- lutetium yttrium bismuth oxide LuY₁₇Bi₆O₃₆ (space group No. 1), (001) surface: r²SCAN (remark: may be polar) surface energy σ 1.1 J m-2
- Ba2Ti3O8 (space group C2/m): r²SCAN computed VBM–CBM gap 3.1 eV
- SrZrGe₂O₇ (space group No. 14): r²SCAN+rVV10 V/N 14 Å^3/atom
- LaMgGeSi (space group I41/amd): r²SCAN total magnetic moment per atom 0.0 μB per atom
- double perovskite Ba₂YMoO₆: r²SCAN total magnetic moment per atom 0.1 μB per atom
- barium nickel silicide BaNiSi (space group No. 14): r²SCAN bulk modulus B 45 GPa
- CoRuAl₂ intermetallic (space group No. 123): r²SCAN V/N 12 Å^3/atom
- hexagonal YGaO₃ (space group No. 185): G0W0@r²SCAN computed direct–fundamental quasiparticle gap difference (G₀W₀, electron–hole interaction neglected) 0.00 eV
- NaSr₄B₃N₆ (space group No. 229): r²SCAN E_form -1.3 eV atom⁻¹
- niobium germanide Nb₃Ge₂ (space group No. 127): r²SCAN average formation energy E_f for a vacancy set 1.26 eV
- barium niobium oxide Ba₃Nb₂O₈ (space group No. 148): r²SCAN computed smallest direct gap 5.45 eV
- CaPt intermetallic (space group No. 166): r²SCAN+rVV10 density 6.77 g cm⁻³, ΔE vs. competing phases 252 meV per atom, cohesive energy 4.83 eV atom⁻¹, total DOS at the Fermi energy 0.60 per eV per atom
- ZrTiZn2 (space group P4/mmm), (102) surface: r²SCAN work function Φ 4.2 eV
- FeGa2Se4 (space group I-4): r²SCAN density 4.96 g cm⁻³, ΔE vs. competing phases 11 meV per atom, cohesive energy 3.53 eV atom⁻¹
- barium phosphide BaP₂ (space group No. 14): r²SCAN V/N 27 Å^3/atom
- Ca₂CuAg intermetallic (space group No. 38): GGA-PBEsol bulk modulus B 41 GPa
- Zr₂Zn₃Al intermetallic (space group No. 25), (110) surface: r²SCAN surface energy σ 1.7 J m-2
- Y₂MgGa₂ intermetallic (space group No. 127): r²SCAN V/N 23 Å^3/atom
- La4As3 (space group I-43d), (332) surface: GGA-PBEsol surface energy σ 1.0 J m-2
- BaSeO3 (space group P21/m): optB86b-vdW E_form -2.0 eV atom⁻¹; vs experiment: formation enthalpy -1041 kJ/mol
- rhombohedral lead metaniobate (space group No. 160), (112̄0) surface: r²SCAN surface energy σ 0.9 J m-2
- niobium cobalt silicide Nb₄CoSi (space group No. 124), (332) surface, spin-restricted: r²SCAN surface energy σ 2.6 J m-2
- tin ruthenium oxide Sn₇RuO₁₆ (space group No. 148): r²SCANh E_form -1.7 eV atom⁻¹
- antimony telluride (Sb₂Te₃) (space group No. 166): HSE06+D3 V/N 30 Å^3/atom; vs experiment: volume 31.24 Å³/atom (diffraction)